Crystal  Space group  System  experimental value  Theory  Remark  Result
B$_{2}$NAs  P-6m2, hexagonal  in the B$_{2}$NP lattice  -  r2SCAN  -  density of states within about 0.2 eV of the Fermi energy 0.002 states/eV per atom
Cd$_{2}$Sn$_{2}$SeTe$_{3}$  Pmm2, orthorhombic  -  -  rev-vdW-DF2  -  density of states within about 0.2 eV of the Fermi energy 0.217 states/eV per atom
strontium lanthanum palladium arsenide SrLaPd$_{4}$As$_{4}$  C2/m, monoclinic  -  -  r2SCAN+rVV10  -  density of states within about 0.2 eV of the Fermi energy 0.361 states/eV per atom
copper zinc sulfide CuZnS$_{2}$  P3m1, trigonal  +3% biaxial strain in (0001), no Poisson relaxation  -  PBE  -  density of states within about 0.2 eV of the Fermi energy 0.567 states/eV per atom; average v$_{F}$ 3.326 10⁵ m/s; E$_{strain}$ 16.73 meV atom⁻¹; mean in-plane normal stress in the tension-positive convention 4.453 GPa
MnCo2Ge  Fm-3m  -  ordered moment 3.25 μB (for Mn, XMCD)  PBEsol  -  density of states within about 0.2 eV of the Fermi energy 0.311 states/eV per atom; average v$_{F}$ 5.204 10⁵ m/s; near-E$_{F}$ spin polarization 96.79 %; maximum site-projected spin moment 2.996 Bohr magnetons
intermetallic MoRu  P-3m1, trigonal  -  -  PBEsol  -  density of states within about 0.2 eV of the Fermi energy 1.024 states/eV per atom
vanadium tin selenide VSn$_{2}$Se$_{6}$  P-3m1, trigonal  -  -  LDA  -  density of states within about 0.2 eV of the Fermi energy 0.391 states/eV per atom; near-E$_{F}$ spin polarization 69.46 %; maximum site-projected spin moment 1.513 Bohr magnetons
hcp Ni  P63/mmc  -  Ni (fcc, Fm-3m): ordered moment 0.6 μB (for Ni, 0 K, neutron diffraction)  r2SCAN  -  density of states within about 0.2 eV of the Fermi energy 1.827 states/eV per atom; near-E$_{F}$ spin polarization -85.37 %; maximum site-projected spin moment 0.785 Bohr magnetons
cadmium zinc oxide Cd$_{2}$ZnO$_{3}$  Immm, orthorhombic  -  -  PBE  doubtful  density of states within about 0.2 eV of the Fermi energy 0.029 states/eV per atom
tantalum tungsten silicide TaWSi$_{2}$  P4/mmm, tetragonal  -  -  PBEsol  -  density of states within about 0.2 eV of the Fermi energy 0.665 states/eV per atom; average v$_{F}$ 5.692 10⁵ m/s
intermetallic AgCuPdSn  F-43m, cubic  -  -  LAK  -  density of states within about 0.2 eV of the Fermi energy 0.288 states/eV per atom; average v$_{F}$ 11.66 10⁵ m/s
AlInCO  P3m1, trigonal  biaxial ε$_{∥}$ = +1.2%, (0001) plane  -  PBE+D3  doubtful: the average over energy may be far from the value at the Fermi level itself, and can even change the other way  density of states within about 0.2 eV of the Fermi energy 0.134 states/eV per atom
cadmium silicon arsenide (CdSiAs$_{2}$)  R3m, rhombohedral  -  -  SCAN  -  density of states within about 0.2 eV of the Fermi energy 0.254 states/eV per atom
InAlSb2  Amm2  -  -  PBE+D3  -  density of states within about 0.2 eV of the Fermi energy 0.458 states/eV per atom; average v$_{F}$ 7.210 10⁵ m/s
hexagonal close-packed ruthenium  -  at 7.5 GPa  -  PBE  -  density of states within about 0.2 eV of the Fermi energy 0.815 states/eV per atom; average v$_{F}$ 6.459 10⁵ m/s
Ag3Cu3Sn2  Pm  +0.8% biaxial strain in the (001) plane  -  PBEsol  -  density of states within about 0.2 eV of the Fermi energy 0.244 states/eV per atom; E$_{strain}$ 0.596 meV atom⁻¹; mean in-plane normal stress in the tension-positive convention 0.523 GPa
Ca$_{2}$SbPS$_{6}$  Fm-3m, cubic  -  -  PBE  -  density of states within about 0.2 eV of the Fermi energy 0.475 states/eV per atom
cadmium oxide (CdO)  Fm-3m, cubic  at 3 GPa  -  PBE  doubtful  density of states within about 0.2 eV of the Fermi energy 0.042 states/eV per atom
α-tin monoxide  P4/nmm, tetragonal  biaxial ε$_{∥}$ = -3%, (001) plane  -  LDA  -  density of states within about 0.2 eV of the Fermi energy 0.071 states/eV per atom; E$_{strain}$ 17.19 meV atom⁻¹; mean in-plane normal stress in the tension-positive convention -5.934 GPa
Ag5AsBr2  R-3m  P = 0.5 GPa  -  PBEsol  -  density of states within about 0.2 eV of the Fermi energy 0.216 states/eV per atom
RuSr$_{2}$O$_{2}$S$_{2}$  I4/mmm, tetragonal  biaxial ε$_{∥}$ = +1.5%, (110) plane  -  PBEsol  -  density of states within about 0.2 eV of the Fermi energy 0.528 states/eV per atom; near-E$_{F}$ spin polarization -33.36 %; maximum site-projected spin moment 1.185 Bohr magnetons; E$_{strain}$ 4.157 meV atom⁻¹; mean in-plane normal stress in the tension-positive convention 2.687 GPa
TlNiSb2  P-4m2  -  -  PBEsol  -  density of states within about 0.2 eV of the Fermi energy 0.420 states/eV per atom; average v$_{F}$ 4.606 10⁵ m/s
zirconium diantimonide (ZrSb$_{2}$)  Fddd, orthorhombic  -  -  LDA  -  density of states within about 0.2 eV of the Fermi energy 0.678 states/eV per atom
WMoP2Cl2  P-6m2  -  -  PBEsol  -  density of states within about 0.2 eV of the Fermi energy 0.707 states/eV per atom
rock-salt tantalum carbide  -  +2% axial strain in the [111] direction  -  PBE  -  density of states within about 0.2 eV of the Fermi energy 0.325 states/eV per atom; average v$_{F}$ 9.294 10⁵ m/s; E$_{strain}$ 5.385 meV atom⁻¹; applied uniaxial stress (σ > 0 for tension) 8.292 GPa
calcium palladium arsenide CaPd$_{2}$As$_{2}$  I4/mmm, tetragonal  biaxial ε$_{∥}$ = +2%, (001) plane  -  PBE  -  density of states within about 0.2 eV of the Fermi energy 0.392 states/eV per atom; E$_{strain}$ 3.993 meV atom⁻¹; mean in-plane normal stress in the tension-positive convention 1.642 GPa
copper bismuth antimonide Cu$_{2}$BiSb  P-6m2, hexagonal  -  -  PBE  -  density of states within about 0.2 eV of the Fermi energy 0.423 states/eV per atom; average v$_{F}$ 7.785 10⁵ m/s
delta-niobium nitride  -  -  -  revPBE  -  density of states within about 0.2 eV of the Fermi energy 0.508 states/eV per atom
cobalt nickel silicide CoNiSi$_{2}$  Pmn2$_{1}$, orthorhombic  biaxial ε$_{∥}$ = +3%, (100) plane  -  PBEsol  -  density of states within about 0.2 eV of the Fermi energy 0.384 states/eV per atom; E$_{strain}$ 8.094 meV atom⁻¹; mean in-plane normal stress in the tension-positive convention 4.163 GPa
Mn3HgSTe3  P3m1  -  -  LDA  doubtful  density of states within about 0.2 eV of the Fermi energy 0.454 states/eV per atom
InSn3  Fm-3m  +0.8% uniaxial strain along [111]  -  PBEsol  -  density of states within about 0.2 eV of the Fermi energy 0.584 states/eV per atom; E$_{strain}$ 0.214 meV atom⁻¹; applied uniaxial stress (σ > 0 for tension) 0.050 GPa
intermetallic Ag$_{3}$Cd  Pnnm, orthorhombic  biaxial ε$_{∥}$ = +1%, (100) plane  -  PBE  -  density of states within about 0.2 eV of the Fermi energy 0.288 states/eV per atom; E$_{strain}$ 1.391 meV atom⁻¹; mean in-plane normal stress in the tension-positive convention 1.115 GPa